{"compound": "Bi2Te2S", "space_group": "C2/m", "expt.": "Bi2Te2S (R-3m): band gap = 0.22 eV (polycrystal, from the Seebeck coefficient against temperature)", "method": "r2SCAN+D3(BJ)", "theoretical E_g [eV]": 0.61}
{"compound": "Ba₂TiSnSe₆", "space_group": "Fm-3m", "method": "TPSS", "theoretical E_g [eV]": 0.00}
{"compound": "BaPdGe₃", "space_group": "I4mm", "system": "-3% uniaxial strain along [110]", "method": "r2SCAN+D3(BJ)-ATM", "theoretical E_g [eV]": 0.00}
{"compound": "Zn2TaN3", "space_group": "Cmc21", "expt.": "Zn2TaN3 (alloy, P63mc): band gap = 2.4 eV (film, UV-Vis absorption)", "method": "MN12-SX", "theoretical E_g [eV]": 3.57}
{"compound": "Ga₅P₂As₂Sb", "space_group": "Imm2", "method": "r2SCAN+D4", "theoretical E_g [eV]": 0.76}
{"compound": "Cs2Li2OIBr", "space_group": "I4mm", "method": "DFT-HSE06", "theoretical E_g [eV]": 3.07}
{"compound": "NaSnH", "space_group": "Ama2", "method": "DFT-HSE06", "remark": "doubtful", "theoretical E_g [eV]": 0.24}
{"compound": "Ca₂CdSe₂F₂", "space_group": "P-4m2", "method": "DFT-HSE06", "theoretical E_g [eV]": 2.96}
{"compound": "MoSeTe", "space_group": "R3m", "system": "-3% biaxial strain in the (0001) plane", "method": "TM", "theoretical E_g [eV]": 0.87}
{"compound": "MgCN₂", "space_group": "R-3m", "method": "DD-RSH-CAM", "theoretical E_g [eV]": 6.56}
{"compound": "AlBP₂", "space_group": "P3m1", "system": "+2% uniaxial strain along [11-20]", "method": "DFT-HSE06", "theoretical E_g [eV]": 1.09}
{"compound": "Ti₃WCN", "space_group": "Imm2", "method": "HISS", "theoretical E_g [eV]": 0.00}
{"compound": "Ti₃NbSi₂", "space_group": "Cmmm", "method": "DFT (LDA)", "theoretical E_g [eV]": 0.00}
{"compound": "D019 Fe₃Ga", "system": "+1.6% biaxial strain in the (10-10) plane", "method": "DFT-HSE06", "theoretical E_g [eV]": 0.00}
{"compound": "chalcopyrite ZnSiN₂", "system": "+2% biaxial strain in the (110) plane", "method": "r2SCAN0", "theoretical E_g [eV]": 5.58}
{"compound": "TiNb₂TaC₄", "space_group": "Pmm2", "method": "DFT-HSE06", "theoretical E_g [eV]": 0.00}
{"compound": "KRb₂Cu₃P₂", "space_group": "R-3m", "method": "HISS", "theoretical E_g [eV]": 2.33}
{"compound": "La2O3", "space_group": "P-3m1", "system": "at 8 GPa", "expt.": "La2O3 (P-3m1) at ambient pressure: band gap = 5.4 eV (single crystal, optical absorption edge)", "method": "HSE12+SOC", "theoretical E_g [eV]": 5.69}
{"compound": "CuNb₂Sb₃", "space_group": "P-4m2", "method": "DFT-HSE06", "theoretical E_g [eV]": 0.00}
{"compound": "W₂NiAl₃", "space_group": "R-3m", "method": "rev-vdW-DF2", "theoretical E_g [eV]": 0.00}
{"compound": "Au₃PSe₄", "space_group": "Pmn2₁", "method": "HSEsol", "theoretical E_g [eV]": 0.93}
{"compound": "Mg₃HfZr₅N₃", "space_group": "Cm", "method": "HISS", "theoretical E_g [eV]": 0.00}
{"compound": "SiO₂", "space_group": "Ibam", "system": "-2.4% uniaxial strain along [100]", "expt.": "unstrained SiO2 (amorphous, fused silica): band gap = 9.0 eV (298 K)", "method": "DD-RSH-CAM", "theoretical E_g [eV]": 10.83}
{"compound": "ZrRu₄Al₃", "space_group": "P4/mmm", "method": "DFT-HSE06", "theoretical E_g [eV]": 0.00}
{"compound": "Ti₄Ir", "space_group": "I4/m", "method": "DFT-HSE06", "theoretical E_g [eV]": 0.00}
{"compound": "Ag₂HgSiSe₄", "space_group": "I-42m", "system": "+2.25% shear strain between [110] and [001]", "method": "PBEsol+D3(BJ)", "theoretical E_g [eV]": 0.00}
{"compound": "ordered Ga₀.₂₅Al₀.₇₅N", "space_group": "R3m", "system": "-1% biaxial strain in the (0001) plane", "expt.": "Ga0.25Al0.75N (alloy, P63mc): band gap = 5.2 eV (film, doped, 295 K, photoluminescence)", "method": "GW (G0W0@PBE)", "theoretical E_g [eV]": 4.01}
{"compound": "Ca₂HgNAs", "space_group": "P4/mmm", "system": "on the lattice of Ca2HgNSb", "method": "LDA (VWN)", "theoretical E_g [eV]": 0.00}
{"compound": "AgCu₂Sn", "space_group": "I-4m2", "method": "DFT-HSE06", "theoretical E_g [eV]": 0.00}
{"compound": "ordered Sc₀.₈₇₅In₀.₁₂₅N", "space_group": "Cmmm", "method": "DFT-r2SCAN", "theoretical E_g [eV]": 0.83}
{"compound": "KTl₂InF₄", "space_group": "Pm", "method": "AM05", "theoretical E_g [eV]": 2.37}
{"compound": "Ba₂LaAu", "space_group": "P4/mmm", "method": "DFT-HSE06", "theoretical E_g [eV]": 0.00}